Calculated properties

At the DSH level, NaO2Br in C2/c, monoclinic shows a computed Eg^dir of 5.099 eV.

At the DFT-HSE06 level, ScAgCr2O8 in I-4m2, tetragonal (at 12 GPa) shows a computed Eg^dir of 1.443 eV and a directionally averaged hole effective mass (harmonic mean) of 1.760 mₑ.

At the DFT-HSE06 level, ordered In0.625Ga0.375P0.5As0.5 in Cm, monoclinic (+1% biaxial strain in the (010) plane) shows a computed Eg^dir of 0.888 eV, a strain-induced change in total energy of 2.902 meV per atom and a mean biaxial stress (tension positive) of 1.661 GPa.

At the r2SCAN0 level, alpha-CsReO4 in I4_1/amd, tetragonal (at 6 GPa) shows a computed Eg^dir of 6.727 eV.

At the DFT-r2SCAN level, RuIn3 in P4_2/mnm, tetragonal (+1% uniaxial strain along [100]) shows a computed Eg^dir of 0.774 eV.

According to rVV10, C3H5ClN2Se in P21/c has a computed Eg^dir of 3.441 eV.

At the HSE06+D3(BJ) level, CuO2F in C2221 (on the lattice of AuO2F) shows a computed Eg^dir of 1.544 eV.

At the HSE12 level, ordered Mg0.5Cd0.5InCl3 in R3, rhombohedral shows a computed Eg^dir of 4.488 eV.

According to r2SCAN0, ordered In0.25Al0.75P in Amm2, orthorhombic has a computed Eg^dir of 3.033 eV.

According to evGW0@r2SCAN, BaPbAg2Te2F2 in P4mm, tetragonal has a computed Eg^dir of 1.735 eV.

At the DFT-r2SCAN level, GeSi2 in P-3m1, trigonal (+2.4% biaxial strain in the (0001) plane) shows a computed Eg^dir of 0.416 eV.

At the DFT-HSE06 level, orthorhombic BaSi2 in Pnma, orthorhombic (at 6 GPa) shows a computed Eg^dir of 1.191 eV. In experiments on BaSi2 (Pnma), the smallest direct gap is 1.39 eV (film, 500 nm, 295 K, direct absorption edge from photocurrent spectrum).

At the HSE06@PBE level, ordered GaTe0.25Se0.75 in P6_3mc, hexagonal (+0.5% uniaxial strain along [1-100]) shows a computed Eg^dir of 1.039 eV.

At the DD-r2SCANH level, SrTeWO6 in P3 shows a computed Eg^dir of 5.047 eV.

According to HSE06+D3, C5H6N2O4 in P-1 (+2% biaxial strain in the (010) plane) has a computed Eg^dir of 5.002 eV.

According to WC, Mg4CdHgTe6 in P1, triclinic has a computed Eg^dir of 1.395 eV.

At the DFT-PBEsol level, CaBNO5 in P3_121, trigonal shows a computed Eg^dir of 3.075 eV.

According to M06-HF, ordered Cd0.2Hg0.4Zn0.4Te in R3m, rhombohedral has a computed Eg^dir of 5.688 eV.

According to r2SCAN+SOC, CsScS2 in P63/mmc (at 0.5 GPa) has a computed Eg^dir of 2.891 eV.

According to HSE06+D3, ZnAs2Te in R3m, rhombohedral has a computed Eg^dir of 1.125 eV and a directionally averaged hole effective mass (harmonic mean) of 0.254 mₑ.

At the evGW@r2SCAN level, CsScTe2 in P6_3/mmc, hexagonal (on the lattice of RbScTe2) shows a computed Eg^dir of 3.284 eV.

According to r2SCAN+D3(BJ), ordered Hf0.75Ti0.25SSe in P-3m1, trigonal (remark: doubtful: the gap is so narrow that the bands may be crossed or inverted) has a computed Eg^dir of 0.360 eV.

According to DFT-HSE06, BaSrRhH5 in Imm2, orthorhombic (-1.2% uniaxial strain along [100]) (remark: doubtful: the k-points may have missed a band edge, or a crossing of bands) has a computed Eg^dir of 1.288 eV.

At the r2SCAN+D4 level, CSe2 in P4_2/mnm, tetragonal (at 0.5 GPa) shows a computed Eg^dir of 2.310 eV.